Simulation summary

Zn2PBr [P3m1] / PET-OMat-S+D3(BJ) (machine-learned potential) / elastic constant C44: 3.35 GPa / highest zone-centre vibration of the computed cell: 352.6 cm⁻¹
vanadium ditelluride, atomically thin sheet, two layers, parallel, Te over a hollow / rev-vdW-DF2 / work function: 5.18 eV
Be2Fe2CoNiSi2 [P-4m2], 1 + 1 superlattice / PBEsol / density: 6.660 g/cm³ / mean distance to the nearest neighbour: 2.298 Å / lattice constant a: 3.766 Å / lattice constant c: 5.335 Å / mean distance from Co to its 8 nearest neighbours: 2.288 Å / mean distance from Ni to its 8 nearest neighbours: 2.327 Å
Mn6AgZnC2 [P4/mmm] / PET-OMat-S (machine-learned potential) / shear modulus (Hill average): 66.14 GPa / Young's modulus (Hill average): 164.5 GPa / elastic constant C11: 207.4 GPa / elastic constant C12: 46.85 GPa / elastic constant C13: 58.21 GPa / elastic constant C33: 222.4 GPa
AuAgInSn [Pmm2], 1 + 1 superlattice / PBEsol / volume: 22.1 Å³/atom
InGaSe2, sheet, two layers, parallel, Se over In / PBEsol+D3(BJ) / theoretical band gap: 0.96 eV
ordered W0.5Mo0.5Co3 [P-6m2] / PBE / density of states within about 0.4 eV of the Fermi level: 0.893 states/eV per atom / spin polarisation near the Fermi level: -5.18 % / largest spin moment on one atom: 0.383 μB
Li2SrTaNbO7 [I4mm], 1 + 1 superlattice / PBEsol / volume: 11.7 Å³/atom
CoNi3Al4Si4 [Cm], 2 + 2 superlattice / r²SCAN (remark: doubtful: it includes the strain energy of another functional's geometry) / formation energy: -0.46 eV/atom
ZrSeTe, atomically thin sheet, two layers, parallel, Se over Zr / LDA+SOC / density of states within about 0.2 eV of the Fermi level: 0.272 states/eV per atom
NaCl-type magnesium telluride / SevenNet-l3i5 (machine-learned potential) / volume: 26.7 Å³/atom [expt.: MgTe (P63mc): volume 32.42 Å³/atom (diffraction)]
HfTiSe2Te2 [P3m1] / LDA (remark: doubtful) / density of states within about 0.4 eV of the Fermi level: 0.336 states/eV per atom